Computed values

* Ba5GeN2 (space group Pnma, No. 62): DFT (r2SCAN) formation energy -0.55 eV per atom
* MgV2S3 (space group P63/mmc, No. 194): DFT (r2SCAN) formation energy -1.40 eV per atom
* Au2VSb (space group P21/m, No. 11): r2SCAN+rVV10 formation energy -0.05 eV per atom
* La6NbNi (space group Imma, No. 74): DFT (r2SCAN) formation energy -0.04 eV per atom
* Nb8Co4C9 (space group C2/m, No. 12): DFT (PBEsol) formation energy -0.41 eV per atom
* RhSb2 (space group Pnnm, No. 58): r2SCAN+rVV10 formation energy -0.49 eV per atom
* CuZnO2 (space group C2/m, No. 12): DFT (r2SCAN) formation energy -1.11 eV per atom
* AlGe4 (space group I41/a, No. 88): DFT (r2SCAN) formation energy 0.09 eV per atom
* Bi2MnHfS6 (space group Pbcn, No. 60): r2SCAN+rVV10 formation energy -0.95 eV per atom
* TiSbCO5 (space group P21/c, No. 14): r2SCAN+U+rVV10 formation energy -1.98 eV per atom
* Co6Ir2B (space group P42/m, No. 84): DFT (r2SCAN) formation energy 0.02 eV per atom
* SrO2 (space group C2, No. 5): DFT (r2SCAN) formation energy -1.86 eV per atom [experiment: SrO2 (I4/mmm): formation enthalpy -633.6 kJ/mol (298 K, Kubaschewski thermochemical tables)]